According to HSE06@PBE, tetragonal LuAlN2 [I4_1/amd, tetragonal] (keeping the YAlN2 lattice) has a calculated lowest direct band-gap energy E_dir of 2.436 eV.

At the PBE level, monoclinic MgHg3Ge2Se8 [C2, monoclinic] (ε_biax = +1.6% in the (001) plane) shows a calculated lowest direct band-gap energy E_dir of 0.502 eV.

At the r2SCAN level, Ni shows a Debye temperature from elastic constants of 515.3 K. As measured, it has a Debye temperature of 375 K (fcc, mean value).

At the PET-MAD-S 1.6 (machine-learned potential) level, orthorhombic SrGa2In2 [Imm2, orthorhombic] shows a lowest zone-centre optic mode frequency (negative when imaginary) of 22.43 cm-1.

According to r2SCAN, hexagonal BaGe [P6_3/mmc, hexagonal] (NiAs-type before relaxation) has a formation energy of -0.1 eV atom⁻¹.

At the LDA level, monoclinic PtNiGeSi [Pm, monoclinic] (P = 5 GPa) shows a mean atomic volume of 13 Å³/atom.

At the LDA level, rhombohedral NiPt [R-3m, rhombohedral] (-1.2% [0001] uniaxial strain) shows a calculated band gap E_g of 0.0 eV. In the lab, unstrained Pt0.5Ni0.5 (alloy, disordered fcc, Fm-3m) shows a band gap of 0 eV (a metal, no gap).

According to PBE+D3(BJ), trigonal NbW2MoSe8 [P3m1, trigonal] has a crystal density of 8.174 g/cm3, an average nearest-neighbor distance of 2.548 Å, a cell parameter a of 3.314 Å, a cell parameter along the c axis of 25.38 Å and an avg. NN distance at the Mo site (6 neighbors) of 2.534 Å.

According to PBE, tetragonal Mn2OsC2 [P4/mbm, tetragonal] has a maximum local spin moment of 2.850 μ_B.

According to PET-MAD-S 1.6 (machine-learned potential), Na2In2S3 [C2/m] (+0.8% biaxial strain in the (010) plane) has a mean atomic volume of 25 Å³/atom.

According to PBEsol, orthorhombic Nb3Mo3AgAl [Pmm2, orthorhombic] (+1.2% [010] uniaxial strain) has a density of states N(E) averaged over approximately E_F ± 0.2 eV of 1.053 states/eV per atom, a strain-induced change in total energy of 1.977 meV/atom and a longitudinal stress in uniaxial tension (+) or compression (−) of 3.445 GPa.

According to SevenNet-l3i5 (machine-learned potential), rhombohedral In3GaN2As2 [R3m, rhombohedral] has a bulk modulus B_0 of 74 GPa.

According to Stillinger-Weber (force field), GaN (+0.5% [11-20] uniaxial strain) has a strain-induced change in total energy of 0.251 meV/atom and a longitudinal stress in uniaxial tension (+) or compression (−) of 1.408 GPa.

At the PET-OMat-S (machine-learned potential) level, monoclinic In4TiAlAs5P [Cm, monoclinic] shows a formation energy of -0.3 eV atom⁻¹.

At the PBEsol level, CaF2-type NiSi2 shows a mean atomic volume of 13 Å³/atom. Experiment gives NiSi2 (Fm-3m) a volume of 13.17 Å³/atom (diffraction).

At the HSE06@PBE level, SnSi5C6 [P3m1] (-4.5% biaxial strain in the (0001) plane) shows a calculated lowest direct band-gap energy E_dir of 2.473 eV.